compound & space group & case & theory & remark & result & expt. \\
\hline
MgZn3O4 & Pm & - & HSE06@PBE & - & theoretical smallest valence-to-conduction band gap at the same k-point 3.104 eV & MgZn3O4 (alloy, P63mc): band gap = 3.83 eV (film, optical absorption) \\
KEuAg2As2 & #164 & - & PET-OMat-S (machine-learned potential) & - & lowest ω$_{opt}$(Γ) (< 0 if imaginary) 59.63 cm^-1 & - \\
Ce2ZnZrO6 & Fm-3m & - & LDA+U & - & volume 12.6 Å³ per atom & - \\
CoZnTe$_2$ & P3m1 & - & DFT-PBEsol & - & volume 25.3 Å³ per atom & - \\
TiSi$_2$O$_6$ & C2 & +1.5% (001) biaxial strain & HSEsol & - & theoretical smallest valence-to-conduction band gap at the same k-point 5.900 eV & - \\
TiZn & R$\bar{3}$m & - & DFT-PBE & - & volume 16.0 Å³ per atom & - \\
Fe$_2$Pt$_3$Ni & P2/m & - & EAM (force field) & - & volume 12.8 Å³ per atom & - \\
Ba$_2$MnVSb$_4$ & I$\bar{4}$m2 & +3% (001) biaxial strain & DFT-PBEsol & not the ground state & a-axis length 4.476 Å; c-axis lattice parameter 23.41 Å; calculated density 6.142 g/cc; average nearest-neighbor distance 2.998 Å; d$_{min}$(Ba–first shell) 3.496 Å; maximum first-shell Ba–neighbour separation r$_{max}$ 3.600 Å & - \\
GeSi$_2$ & P$\bar{3}$m1 & -1% (0001) biaxial strain & DFT (LDA) & - & directionally averaged hole effective mass (harmonic mean) 0.186 m_e; energy relative to the unstrained structure 2.787 meV atom⁻¹; average of the two in-plane principal stresses (tension taken as positive) -2.243 GPa & - \\
SiPS$_3$ & Pc & - & vdW-DF2 & doubtful: it includes the strain energy of another functional's geometry & formation energy -0.30 eV/atom & - \\
PdNi$_3$GeSi$_3$ & Pm & uniaxial strain ε = +2% along [010] & DFT-PBE & - & a-axis length 5.312 Å; lattice constant b 3.462 Å; c-axis lattice parameter 5.815 Å; calculated density 6.823 g/cc; average nearest-neighbor distance 2.344 Å; d$_{min}$(Si–first shell) 2.261 Å & - \\
Y$_3$Sc$_3$InN$_7$ & R3m & - & DFT-PBEsol & - & a-axis length 3.313 Å; c-axis lattice parameter 56.11 Å; calculated density 5.739 g/cc; average nearest-neighbor distance 2.323 Å; d$_{min}$(In–first shell) 2.335 Å; maximum first-shell In–neighbour separation r$_{max}$ 2.336 Å & - \\
LaNbO$_4$ & P$\bar{4}$m2 & - & hybrid DFT (HSE06) & - & theoretical smallest valence-to-conduction band gap at the same k-point 3.454 eV & LaNbO4 (C2/c): optical gap = 4.35 eV (from a fit that allows for excitons, at an unstated temperature, by diffuse reflectance, on a powder) \\
NbMn & R$\bar{3}$m & applied [1$\bar{1}$00]–[0001] shear of +4.5% & DFT-PBE & - & mean density of states in a window of roughly ±0.2 eV centred on E$_F$ 0.991 states/eV per atom; mean Fermi velocity ⟨v$_F$⟩ 4.517 10⁵ m/s; energy relative to the unstrained structure 1.394 meV atom⁻¹; shear stress component 0.687 GPa & - \\
C54 TiSi$_2$ & Fddd & - & DFT-PBE & - & maximum first-shell Si–neighbour separation r$_{max}$ 2.803 Å & - \\
antifluorite Na2S & Fm-3m & +1.6% biaxial strain in the (001) plane, other dimensions held & RPBE & - & lowest ω$_{opt}$(Γ) (< 0 if imaginary) 175.4 cm^-1 & - \\
Cs4PbCTe & #160 & - & PET-OMat-S+D3(BJ) (machine-learned potential) & - & volume 52.9 Å³ per atom & - \\
In$_6$GaAlN$_8$ & Pm & -1% (001) biaxial strain & SevenNet-l3i5+D3(BJ) (machine-learned potential) & - & energy relative to the unstrained structure 2.461 meV atom⁻¹; average of the two in-plane principal stresses (tension taken as positive) -2.750 GPa & - \\
TaHf$_2$C$_2$Si & P3m1 & - & DFT-PBEsol & - & formation energy -0.85 eV/atom & - \\
Al$_4$PAs$_2$Sb & P3m1 & keeping the Ga$_4$PAs$_2$Sb lattice & MACE-MPA-0+D3(BJ) (machine-learned potential) & - & compression modulus 80 GPa & - \\
HfZrNb$_2$O$_8$ & P2/m & uniaxial strain ε = -0.8% along [001] & DFT-PBE & - & volume 10.7 Å³ per atom & - \\
GePS$_3$ & Pc & - & rVV10 & - & theoretical smallest valence-to-conduction band gap at the same k-point 2.209 eV & - \\
HfZr$_2$TiO$_8$ & Cm & uniaxial strain ε = -3.6% along [100] & SevenNet-0 (machine-learned potential) & - & energy relative to the unstrained structure 5.794 meV atom⁻¹; applied uniaxial stress (σ > 0 for tension) -3.550 GPa & - \\
ZrS$_2$ & - & isolated sheet, keeping the TaS$_2$ lattice & DFT-PBEsol & - & work function 5.78 eV & - \\
CaGa5 & F-43m & - & MACE-MPA-0 (machine-learned potential) & - & compression modulus 41 GPa & - \\
CuNi$_3$Al$_4$ & P4/mmm & - & DFT-PBEsol & - & volume 12.0 Å³ per atom & - \\
cubic CoGe & - & under 5 GPa & DFT (LDA) & - & lowest ω$_{opt}$(Γ) (< 0 if imaginary) 148.3 cm^-1 & - \\
1T-PtSe$_2$ & P$\bar{3}$m1 & - & PBE+D3(BJ) & - & C$_{13}$ 43.45 GPa; C$_{33}$ 63.39 GPa; C$_{44}$ 45.98 GPa; Hill-averaged Poisson ratio 0.242 & PtSe2 (layered, P-3m1): C33 = 31.8 GPa (film, low-frequency Raman and coherent phonon spectroscopy) \\
MoReS$_2$Se$_2$ & Cm & +1.6% equibiaxial strain in (100), other strain components zero & DFT-PBE & - & mean density of states in a window of roughly ±0.2 eV centred on E$_F$ 0.469 states/eV per atom & - \\
Mn$_2$IrCoGe$_2$ & P$\bar{6}$m2 & -2% (0001) biaxial strain & DFT-PBEsol & - & lattice strain perpendicular to the (0001) planes 1.402 % & - \\
Sr$_2$BiTaO$_6$ & R$\bar{3}$ & - & SevenNet-0 (machine-learned potential) & - & lowest ω$_{opt}$(Γ) (< 0 if imaginary) 56.35 cm^-1 & - \\
otavite (CdCO$_3$) & R$\bar{3}$c & +1.5% equibiaxial strain in (10$\bar{1}$0), other strain components zero & DFT-PBE & doubtful & directionally averaged hole effective mass (harmonic mean) 1.834 m_e & - \\